DFT results

Calculations on MgS (P42/mnm) with r²SCAN (remark: without LO-TO splitting) yield a highest phonon wavenumber at q = 0 (without LO–TO splitting) of 371 cm⁻¹. When MgS (Fm-3m) is measured, the highest zone-centre phonon is 240 cm⁻¹ (infrared spectroscopy).

Calculations on NiAs-type TiSe (P63/mmc) (+2% biaxial strain in the (11-20) plane, other dimensions held) with r²SCAN (remark: without LO-TO splitting) yield a highest phonon wavenumber at q = 0 (without LO–TO splitting) of 243 cm⁻¹.